[AM05] intermetallic TiV2Ru in Immm: mean density of states in a window of roughly ±0.2 eV centred on EF = 0.654 states/eV per atom, mean Fermi velocity ⟨vF⟩ = 4.395 10⁵ m/s
[r2SCAN+D3(BJ)-ATM] potassium strontium rhodium hydride KSrRhH6 in F-43m, +3% biaxial strain in the (110) plane: volume = 13.1 Å³/atom
[DFT-HSE06] cadmium zinc telluride Cd3Zn2Te5 in Imm2: calculated Eg^dir = 1.685 eV, harmonic average of the effective mass of holes over crystal directions = 0.276 m₀ [experiment: Zn0.40Cd0.60Te (alloy, F-43m): band gap = 1.84 eV (film, 4.5 K, exciton photoluminescence plus binding energy)]
[DFT-r2SCAN] Zr4Au in I4/mmm: E_form = -0.25 eV/atom
[DFT-r2SCAN] CsCl-type NiAl: cell parameter a = 2.863 Å, crystal density = 6.063 g/cm3, mean NN distance = 2.479 Å [experiment: a = 2.887 Å (B2 (CsCl type), stoichiometric), density = 5.86 g/cm³]
[r2SCAN+rVV10] Sn2As2Te5 in P-3m1, +2% biaxial strain in the (0001) plane, other dimensions held (remark: doubtful; without LO-TO splitting): highest phonon wavenumber at q = 0 (without LO–TO splitting) = 172 cm-1
[DFT-PBEsol] TiAl3-type TaPd3, +2.4% uniaxial strain along [100]: mean density of states in a window of roughly ±0.2 eV centred on EF = 0.363 states/eV per atom, mean Fermi velocity ⟨vF⟩ = 5.249 10⁵ m/s, total energy per atom referenced to zero strain = 4.692 meV/atom, σ (uniaxial, tension positive) = 4.169 GPa
[DFT-r2SCAN] CuAuCdGeS3Te in P1, at 4 GPa: lowest Γ-point phonon frequency excluding acoustic modes (imaginary reported as negative) = 38.34 cm-1
[r2SCAN+rVV10] MoRuP in P-62m, on the lattice of ZrRuP: mean density of states in a window of roughly ±0.2 eV centred on EF = 0.936 states/eV per atom
[DFT (LDA)] Mg2CdBN3 in P6_3/mmc: volume = 13.5 Å³/atom
[DFT-PBEsol] AgCuO2 in Pmna (remark: doubtful): lattice parameter b = 4.713 Å, cell length c = 4.032 Å
[PET-MAD-S 1.6 (machine-learned potential)] intermetallic Hf3TaRh2 in P4/mmm: volume = 18.1 Å³/atom